Simulation summary

## MnFe7 [P2/m], +2% biaxial strain parallel to (001)
PBE results
N(E) within ~0.2 eV of EF: 0.918 states/eV per atom
spin polarization around the Fermi energy: 42.23 %
maximum site-projected spin moment: 2.383 μ_B
direction-averaged in-plane stress σip (positive for tension): 6.350 GPa

## NbW2S6, sheet, +1% biaxial strain in its plane
PBEsol results
WF: 5.8 eV

## ReO3-type tungsten(VI) oxide, -0.75% biaxial strain parallel to (110)
rVV10 results
remark: doubtful
directionally averaged hole effective mass (harmonic mean): 1.759 m_0

## Sn2NS [P4/mmm]
PBEsol results
N(E) within ~0.2 eV of EF: 0.634 states/eV per atom
shear modulus (VRH average): 29.82 GPa
polycrystalline Young's modulus (Hill): 79.06 GPa
C11: 116.3 GPa
C12: 74.35 GPa
C13: 41.75 GPa

## ordered WSe0.5Te1.5 [P3m1]
HSE03 results
theoretical minimum vertical band gap: 0.681 eV

## ordered Mg0.5Zn0.5O [P4/mmm]
PBEsol results
static k value: 16

## KYS2 [R-3m], +1.5% biaxial strain in the (0001) plane
PBE results
static k value: 13

## ordered Sc0.25Ga0.5Al0.25N [Cmmm]
PBEsol results
crystallographic density Dx: 5.781 g/cm³
average nearest-neighbour interatomic distance: 2.080 angstrom
a: 6.016 angstrom
b-axis length: 8.463 angstrom
c: 3.017 angstrom
mean bond length between the Ga site and its 6 nearest neighbours: 2.127 angstrom

## SbNbO4 [Cmmm]
PBEsol results
remark: without LO-TO splitting
highest optical phonon frequency at Γ: 674 cm-1

## MgSnN2 (magnesium tin nitride) [P3m1]
r2SCAN results
mean atomic volume: 14 Å³ per atom

## InGaAlAs3 [Cm]
PW91 results
remark: doubtful: it includes the strain energy of another functional's geometry
heat of formation: -0.4 eV atom⁻¹

## InTe (indium monotelluride), 2D form, in the unit cell of InSe
PET-OMat-S (machine-learned potential) results
remark: without LO-TO splitting
highest optical phonon frequency at Γ: 215 cm-1

## GaAlO3 [Cm], +2% biaxial strain parallel to (001)
HSE06@PBE results
theoretical minimum vertical band gap: 4.841 eV
observed: GaAlO3 (alloy, R-3c): band gap = 6.45 eV (film, XPS energy-loss onset)

## B6N5P [Cm]
TPSS results
N(E) within ~0.4 eV of EF: 0.105 states/eV per atom

## HfGeO4 (hafnium germanate) [I-4m2]
AM05 results
C33: 263.4 GPa
C44: 45.81 GPa
ν_VRH: 0.354
polycrystalline longitudinal sound velocity: 6.197 km/s
transverse acoustic velocity vT in polycrystalline form: 2.947 km/s
ΘD (elastic): 426.9 K

## TiZrO4 [P-4m2]
vdW-DF-cx results
heat of formation: -3.4 eV atom⁻¹
observed: TiZrO4 (Pbcn): formation enthalpy = -2024.1 kJ/mol (298 K)

## Y2GaSn2As [Amm2]
PBE results
mean atomic volume: 24 Å³ per atom

## PtSn3S5Se3 [Pm]
MACE-MPA-0+D3(BJ) (machine-learned potential) results
heat of formation: -0.5 eV atom⁻¹

## ordered Hf0.5Zr0.5SiO4 [I-4m2], (110)-plane biaxial strain: +2%, cell clamped out of plane
PBEsol results
remark: doubtful
strain energy Es: 13.24 meV atom⁻¹

## ordered Sn0.5Ge0.5S0.5Se1.5 [P3m1]
PBE+D3(BJ) results
mean atomic volume: 23 Å³ per atom

## RuO4 (ruthenium tetroxide) [P-43n], at p = 0.5 GPa
r²SCAN+D3(BJ) results
mean atomic volume: 14 Å³ per atom

## TaWO4 [Cmmm]
PBE results
lowest zone-centre optic mode frequency (negative when imaginary): 123.3 cm-1

## LaYAl2O6 [R32]
PET-MAD-S 1.6 (machine-learned potential) results
mean atomic volume: 11 Å³ per atom

## ordered Zr0.5Ti0.5SiO4 [P1]
PBEsol results
remark: doubtful: it includes the strain energy of another functional's geometry
heat of formation: -3.0 eV atom⁻¹

## rock-salt hafnium nitride
PBEsol results
bulk modulus K: 292 GPa
observed: bulk modulus = 306 GPa (rock salt)

## ordered VS0.5Se1.5 [P3m1], (0001)-plane biaxial strain: +2%, cell clamped out of plane
PBE+D3(BJ) results
N(E) within ~0.2 eV of EF: 0.368 states/eV per atom
spin polarization around the Fermi energy: -42.95 %
maximum site-projected spin moment: 0.863 μ_B
strain energy Es: 8.046 meV atom⁻¹
direction-averaged in-plane stress σip (positive for tension): 3.625 GPa

## Zn3Al2Ge3N8 [Pm], under uniaxial strain of -1.6% in the [100] direction
PBEsol results
largest Ge–ligand distance in the first coordination shell: 1.972 angstrom
mean strain normal to the load axis: 0.582 %

## Al6PAs2Sb3 [P3m1], +2.25% biaxial strain in the (0001) plane, other dimensions held
PBEsol results
average nearest-neighbour interatomic distance: 2.540 angstrom
shortest bond length from As to its first coordination sphere: 2.481 angstrom
largest As–ligand distance in the first coordination shell: 2.568 angstrom

## MnB2 [P6/mmm], +1.6% biaxial strain in the (0001) plane, other dimensions held
r2SCAN results
N(E) within ~0.4 eV of EF: 0.136 states/eV per atom
maximum site-projected spin moment: 2.905 μ_B
observed: unstrained MnB2 (P6/mmm): ordered moment = 2.6 μB (for Mn, by neutron diffraction)

## ordered Ga0.4Al0.6P0.6As0.4 [R3m], -1.5% biaxial strain parallel to (0001)
GFN1-xTB (tight binding) results
strain energy Es: 4.616 meV atom⁻¹
direction-averaged in-plane stress σip (positive for tension): -2.300 GPa

## Nb3CN2 [Amm2]
PBEsol results
heat of formation: -1.0 eV atom⁻¹

## NiCo2O4 [Imma]
PBE+U results
magnetization M: 0.6 Bohr magnetons per atom
observed: NiCo2O4 (spinel, Fd-3m): saturation moment per atom = 0.214 μB (0 K)